In the lab, LiNiO2 (R-3m) shows a formation enthalpy of -593.2 kJ/mol (powder, 298 K, high-temperature oxide melt drop solution calorimetry). r2SCAN+U predicts that LiNiO2 in P21/c has a ΔHf of -1.51 eV/atom.

r2SCAN+rVV10 gives K2CoMn2S4 in Ibam a ΔHf of -1.14 eV/atom.

r2SCAN+U gives KCoMnF6 in I-4m2 a ΔHf of -2.72 eV/atom.

r²SCAN predicts that LiDyO2 in Pnma has a ΔHf of -3.20 eV/atom.

r²SCAN gives GdRhH2 in P4/mmm a ΔHf of -0.64 eV/atom.

r2SCAN+U gives VF2 in Pbcn a ΔHf of -2.99 eV/atom.

As measured, Mn2O3 (phase not stated) has a formation enthalpy of -971 kJ/mol, or -2.01 eV/atom (298 K). r2SCAN+rVV10 predicts that Mn2O3 in C2/m has a ΔHf of -1.93 eV/atom.

r²SCAN predicts that KAlF3 in Fm-3m has a ΔHf of -3.00 eV/atom.